Simulation summary

## Zr2Cr2Ni2Si5 (Ibam)
PBE results
max. atomic spin moment ms: 0.000 μ_B

## Li4Cr3AlO8 (C2)
PBE+U results
max. atomic spin moment ms: 2.920 μ_B

## Cu2Fe4V6O17 (Cm)
PBE+U results
max. atomic spin moment ms: 3.700 μ_B

## MnZrO3 (R-3)
r2SCAN results
max. atomic spin moment ms: 4.513 μ_B

## KNa2NiO3 (Cmcm)
PBE+U results
max. atomic spin moment ms: 1.970 μ_B

## Na6MnSi3P (P63mc)
PBE results
max. atomic spin moment ms: 1.060 μ_B

## Na2LiNi3O6 (P-1), (010)-plane biaxial strain: -3%
HSE06 results
max. atomic spin moment ms: 0.872 μ_B

## rhombohedral BiFeO3 (R3c), +2.4% biaxial strain in the (0001) plane
PBEsol results
max. atomic spin moment ms: 3.641 μ_B
average in-plane stress (σxx + σyy)/2 (tensile > 0): 6.956 GPa
expt.: unstrained BiFeO3 (R3c): ordered moment = 3.8 μB (for Fe, approximate)

## corundum V2O3 (R-3c), +0.75% biaxial strain in the (0001) plane
LDA results
max. atomic spin moment ms: 0.898 μ_B
expt.: unstrained V2O3 (R-3c): ordered moment = 1.2 μB (for V)

## Co2NiZn7O10 (P3m1)
r2SCAN results
max. atomic spin moment ms: 2.630 μ_B

## Sr2LaFeO6 (R-3)
PW91+U results
max. atomic spin moment ms: 2.946 μ_B

## Ni4TiPbO8 (F-43m), on the lattice of Ni4TiGeO8
RPBE results
max. atomic spin moment ms: 1.484 μ_B

## cubic CuRh2O4, (001)-plane biaxial strain: -0.5%
revPBE results
max. atomic spin moment ms: 0.002 μ_B
expt.: CuRh2O4 (I41/amd): ordered moment = 0.56 μB (for Cu, reduced by quantum fluctuations, at 4 K, by neutron diffraction, on a powder)

## AgCrS2 (R3m), +2% uniaxial strain parallel to [0001]
PBEsol results
max. atomic spin moment ms: 2.785 μ_B
expt.: AgCrS2 (R3m): ordered moment = 2.66 μB (for Cr, at 1.5 K, by neutron diffraction, on a powder)

## Lu5Cr2In4 (Pbam)
PBE results
max. atomic spin moment ms: 3.130 μ_B

## Ag6Cr2GeF18 (P321)
r2SCAN results
max. atomic spin moment ms: 2.760 μ_B